First-principles data

monoclinic Ga2AlPAs2 (0 1 0) surface (#8), 5.9 Å film | GGA-PBEsol | EA 5.0 eV
monoclinic Pt3NiSi4 (platinum nickel silicide) (#6) | GGA-PBEsol | electronic DOS in a window of about ±0.4 eV centered on the Fermi energy 0.279 states/eV per atom
Hf3ZrO8 (P1) | r2SCAN meta-GGA (remark: doubtful: it includes the strain energy of another functional's geometry) | HfO2–ZrO2 mixing energy (P21/c endmembers as reference) 0.918 meV/atom
cubic Ba-Hf-Al compound BaHfAl4 (#216), Ta_Hf center, 1 in 4 | PET-OMat-S (machine-learned potential) | substitution energy E_sub 1.4 eV
monoclinic SnPbSi4C3Ge3 (#8) | r2SCAN meta-GGA | heat of formation 0.5 eV atom⁻¹
tetragonal MgCuAs (magnesium copper arsenide) (#129) | PET-MAD-S 1.6 (machine-learned potential) | volume per atom 16 Å^3/atom; vs experimental value: volume 16.31 Å³/atom (diffraction)
α-zirconium monosilicide (#62) | r2SCAN meta-GGA | electronic DOS in a window of about ±0.4 eV centered on the Fermi energy 0.288 states/eV per atom
SnSSe (Cm) | vdW-DF | calculated lowest direct band-gap energy E_dir 0.919 eV
orthorhombic Ta-W compound TaW (0 1 0) surface (#65), 6.9 Å film | GGA-PBE | specific surface energy 2.8 J/m²
trigonal TiO2 (titanium dioxide) (#152), H_i⁰ center, 27-atom cell, O-rich | GGA-PBEsol (remark: doubtful: it includes the strain energy of another functional's geometry) | formation energy E_f 1.0 eV
monoclinic Sb4SSe3Te2 (#8), two-dimensional structure, 2 layers | DFT-LDA (remark: doubtful: the gap is so narrow that the bands may be inverted) | harmonic average of the effective mass of holes over crystal directions 0.722 mₑ
cubic Sr4H7F (#215) | r2SCAN meta-GGA | bulk modulus 41 GPa
orthorhombic Cs2O (cesium oxide) (#58), (0 0 1)-oriented surface, 6.3 Å film | HSEsol | EA 1.1 eV; vs experimental value: Cs2O (R-3m): electron affinity 0.6 eV (approximate)
tetragonal Co-Pt-Ni compound CoPt3Ni2 (#123) | PET-OMat-S (machine-learned potential) | heat of formation -0.1 eV atom⁻¹
monoclinic Pd-Ni compound PdNi (1 0 0) surface (#12), 8.5 Å film | GGA-PBEsol | average nearest-neighbor distance 2.500 Å | vertical distance between the film's topmost and bottommost nuclei 6.528 Å | minimum atomic pair distance r_min 2.435 Å
orthorhombic MgZr2O5 (magnesium zirconium oxide) (#63), (0 0 1)-oriented surface, 5.2 Å film | GGA-PBE | valence band maximum below the vacuum level 5.5 eV
orthorhombic Ni2GeSi (1 0 0) surface (#31), 8.4 Å film | GGA-PBEsol | electronic DOS in a window of about ±0.2 eV centered on the Fermi energy 0.441 states/eV per atom
cubic Cs2SnCl6 (cesium hexachlorostannate) (#225), (1 1 1)-oriented surface, 5.8 Å film | DFT-LDA | specific surface energy 0.1 J/m²
monoclinic SiO2 (silica) (#5), N_O center (site 5 of 5), 1 in 24 | WC | total spin moment per cell 1 μB | largest on-site spin moment 0.701 μB
rhombohedral Al6C3N2 (#166), O_N center, 1 in 6 | GGA-PBE | lattice constant a 3.281 Å | unit cell dimension c 40.44 Å | average distance from the impurity site to the 4 nearest atoms 2.064 Å | lattice volume change on a per-atom basis 0.205 %
cubic palladium diselenide | GGA-PBE | volume per atom 21 Å^3/atom; vs experimental value: PdSe2 (Pbca): volume 21.20 Å³/atom (diffraction)
trigonal LaYO3 (lanthanum yttrium oxide) (#156), Ti_Y center, under -1.2% of biaxial strain in the (0001) plane, 25% Ti | AM05 | total spin moment per cell 1 μB | largest on-site spin moment 0.426 μB
monoclinic YNbO4 (yttrium niobate) (#4), Y_i⁰ center, 24-atom cell | GGA-PBE | largest atomic shift in the host crystal 0.306 Å
monoclinic Y2TaNbO8 (yttrium tantalum niobium oxide) (#5) | GGA-PBEsol | lattice constant a 6.959 Å | b-axis length 10.90 Å | unit cell dimension c 5.047 Å | ρ 6.643 g/cm3 | average nearest-neighbor distance 1.959 Å | mean separation ⟨d⟩ between tantalum and its 4 closest neighbors 1.910 Å
tetragonal TeMoO6 (#99) | GGA-PBE (remark: doubtful: the gap is so narrow that the bands may be crossed or inverted) | calculated Eg 0.1 eV
NaLiHg (P-6m2), Ag substituting for Li, 1 in 12 | GGA-PBE | lattice constant a 4.982 Å | unit cell dimension c 3.334 Å | average distance from the impurity site to the 3 nearest atoms 2.937 Å | lattice volume change on a per-atom basis -0.231 %
tetragonal RuPd4AlI2 (ruthenium palladium aluminum iodide) (#139), two-dimensional structure, 1 layer | rev-vdW-DF2 | calculated Eg 0.0 eV
Ga4PAs3 (R3m), neutral P vacancy, 32-atom cell, from the pure elements | DFT-LDA (remark: doubtful: it includes the strain energy of another functional's geometry) | formation energy E_f 3.1 eV
trigonal TaW2Mo2N5 (tantalum tungsten molybdenum nitride) (#156), Va_W⁰ center (site 1 of 2), 40-atom cell, from the pure elements | r2SCAN+SOC (remark: doubtful: it includes the strain energy of another functional's geometry) | formation energy E_f -1.8 eV
monoclinic Sc3InN4 (scandium indium nitride) (#12) | GGA-PBE | calculated lowest direct band-gap energy E_dir 1.434 eV
BeCd2SSe2 (Imm2), (010) surface, 12.3 Å film | HSE06@PBE | valence band maximum below the vacuum level 6.0 eV
monoclinic PdNiGeSi (#11) | r2SCAN meta-GGA | electronic DOS in a window of about ±0.4 eV centered on the Fermi energy 0.320 states/eV per atom